formula; space group; case; method; remark; volume [Å³/atom]; experiment
ordered MgS0.25Se0.5Te0.25; P-4m2, tetragonal; -1.6% [110] uniaxial strain; PBEsol; -; 26.7; -
pyrite-type N2Si; -; -; PET-MAD-S 1.6 (machine-learned potential); -; 7.3; -
In3Al4P4Sb3; R3m; -; LDA; -; 25.3; -
Ca3Cd2As4; C2/m; -; PBEsol; -; 23.3; -
HfInSb; P4/nmm, tetragonal; -; r2SCAN; -; 24.1; -
Ga2In2NSb3; P3m1, trigonal; -; PET-OMAD-S (machine-learned potential); -; 26.3; -
Cr5Cu; P2/m, monoclinic; -; r2SCAN+rVV10; -; 11.3; -
AsPdY; P6_3mc, hexagonal; -; MACE-MPA-0 (machine-learned potential); -; 20.1; -
AgTi; Pmma, orthorhombic; +2.4% isotropic strain within the (010) plane; r2SCAN; -; 17.6; unstrained AgTi (P4/mmm): volume 17.17 Å³/atom (diffraction)
NbMoS3Se; P3m1; +0.75% uniaxial strain along [11-20]; rVV10; -; 20.0; -
Cs2GeP2; Ibam, orthorhombic; -; HSEsol+SOC; -; 33.2; -
ordered SnSSe0.5Te0.5; P3m1, trigonal; -0.5% [1-100] uniaxial strain; vdW-DF-cx; -; 25.8; -
Cd3Hg3SeTe5; Pmm2, orthorhombic; -; r2SCAN; -; 34.3; -
Ba2Ir2CoRhB4; C222; -; PBEsol; doubtful: it relaxed to a cell whose proportions differ from the given one's by over 8%; 16.6; -
HgCd3Te4; I-42m; -; LDA; -; 32.7; -
L12-ordered CrPt3; -; -0.75% isotropic strain within the (001) plane; PET-OMat-S (machine-learned potential); -; 14.9; unstrained CrPt3 (Pm-3m): volume 14.52 Å³/atom (diffraction)